First-principles data

MgBeSi2As2P2 in C2
functional: DFT-r2SCAN
hole eff. mass (directional harmonic avg.): 0.326 mₑ
Voigt–Reuss–Hill shear modulus: 47.76 GPa
Hill Young's modulus EH: 119.8 GPa
ΔH_mix relative to MgBeSi2As4 (I-4) and MgBeSi2P4 (I-4): 6.092 meV/atom
Poisson's ratio from the Hill-averaged bulk and shear moduli: 0.254
polycrystalline longitudinal sound velocity: 6.788 km s⁻¹

tetragonal Ca1 O12 Sr3 Zr4 in P-42m
functional: DFT-r2SCAN
electron effective mass m*: 0.75 mₑ

tetragonal Cr1 Ir2 Rh1 in I-4m2, neutral vacant Rh site (VRh), supercell size: 32 atoms
functional: r²SCAN+rVV10
DOS near EF (about ±0.4 eV): 0.960 states/eV per atom
spin polarization ratio near the Fermi energy: 11.92 %
total spin moment per cell: 17.24 Bohr magnetons
maximum local spin moment: 2.648 Bohr magnetons

triclinic Cd1 Se2 Sn1 in P-1, neutral vacant Cd site (VCd) (site 1 of 2), 24-atom cell, μi = μi(pure element)
functional: PET-MAD-S 1.6+D3(BJ) (machine-learned potential)
ΔEf: 0.89 eV

monoclinic Ge3 Se2 Te1 in P21/m, As incorporated on the Te sublattice (AsTe), 1/8 substitution
functional: DFT (LDA)
computed gap between the highest occupied and lowest unoccupied levels: 0.000 eV

MnRuFeAl in R3m, neutral Fe-on-Mn antisite, 32-atom cell
functional: HSEsol
DOS near EF (about ±0.4 eV): 0.385 states/eV per atom
spin polarization ratio near the Fermi energy: -24.86 %
total spin moment per cell: 16.71 Bohr magnetons
maximum local spin moment: 3.879 Bohr magnetons

monoclinic Ca2 F8 Rh1(100) in C2/m, 9.0 Å thin film
functional: DFT-HSE06
computed VBM–CBM gap: 2.23 eV

Ni7Ru in P-6m2
functional: PBEsol+SOC
DOS near EF (about ±0.4 eV): 1.678 states/eV per atom
maximum local spin moment: 0.804 Bohr magnetons
largest orbital moment magnitude on any atom: 0.063 Bohr magnetons

hexagonal Ag1 In1 Sr1(10-10) in P-62m, 13.5 Å thin film
functional: DFT-PBEsol
electron work function: 2.66 eV

HgNO3I in Pnma
functional: r²SCAN+D3(BJ)
electron effective mass m*: 0.96 mₑ

CuBiO3 in Pnma, (100) surface, 6.6 Å film
functional: HISS
E_vac − E_VBM: 6.17 eV

LaNi2Zn5 in Immm, (010) surface, 7.2 Å film
functional: DFT-HSE06
electron work function: 3.77 eV

cubic Au7 Pt1 in Fm-3m, neutral vacant Pt site (VPt), 32-atom host supercell, Au-rich regime
functional: DFT-HSE06
remark: doubtful: it includes the strain energy of another functional's geometry
ΔEf: 0.95 eV

monoclinic Ba2 Bi1 Nb1 O6 in C2/m
functional: DD-RSH-CAM+SOC
computed largest Eg near the Fermi energy: 3.327 eV
computed gap between the highest occupied and lowest unoccupied levels: 3.327 eV
measured: Ba2 Bi1 Nb1 O6 (double perovskite, R-3): band gap = 2.8 eV (film, 300 K, UV-vis-NIR absorption)

La2YAg in C2/m
functional: DFT-r2SCAN
lattice parameter a: 7.528 angstrom
unit-cell parameter b: 7.528 angstrom
cell length c: 9.473 angstrom

RbScSe2O6 in P63mc, F substituting for O (4-fold site), 1 in 24
functional: DFT-HSE06
lattice parameter a: 5.636 angstrom
cell length c: 12.67 angstrom
average nearest-neighbor distance at the doped site: 1.964 angstrom
lattice volume change on a per-atom basis: 0.587 %

hexagonal Ca1 Ge3 V1(11-20) in P63/mmc, 6.1 Å thin film
functional: DFT-HSE06
computed VBM–CBM gap: 0.00 eV

triclinic Al1 As3 In5 P3 in P1, N incorporated on the P sublattice (NP) (site 3 of 3), 1/6 substitution
functional: DFT-r2SCAN
computed gap between the highest occupied and lowest unoccupied levels: 0.146 eV

Rh2AgGa2 in P4/mbm, (100) surface, 14.2 Å film
functional: DFT (LDA)
DOS near EF (about ±0.2 eV): 0.428 states/eV per atom

corundum-type In2O3 in R-3c
functional: SevenNet-l3i5 (machine-learned potential)
average volume per atom: 13.3 Å^3/atom
measured: volume = 12.61 Å³/atom (diffraction)

monoclinic Cd1 Cu2 S1 Sn1 Te3 in Cm, Bi incorporated on the Te sublattice (BiTe) (site 2 of 2), 1/12 substitution
functional: DFT-r2SCAN
lattice parameter a: 8.540 angstrom
unit-cell parameter b: 8.644 angstrom
cell length c: 7.364 angstrom
mean distance between the dopant and its 4 nearest neighbours: 2.747 angstrom
lattice volume change on a per-atom basis: 0.444 %

tetragonal Al1 Pd1 Pt2 in P4/mbm, Ga incorporated on the Al sublattice (GaAl), 1/8 substitution
functional: DFT-r2SCAN
lattice parameter a: 5.367 angstrom
cell length c: 4.116 angstrom
mean distance between the dopant and its 8 nearest neighbours: 2.607 angstrom
lattice volume change on a per-atom basis: 0.193 %

monoclinic Co1 Cu4 Ni1 in Cm
functional: MACE-MPA-0 (machine-learned potential)
remark: without LO-TO splitting
maximum zone-center phonon frequency (no LO-TO splitting): 250 1/cm

triclinic S1 Se3 Sn2 in P1, P incorporated on the Se sublattice (PSe) (site 5 of 6), 1/12 substitution
functional: HSE06+D3(BJ)
computed largest Eg near the Fermi energy: 0.706 eV
computed gap between the highest occupied and lowest unoccupied levels: 0.000 eV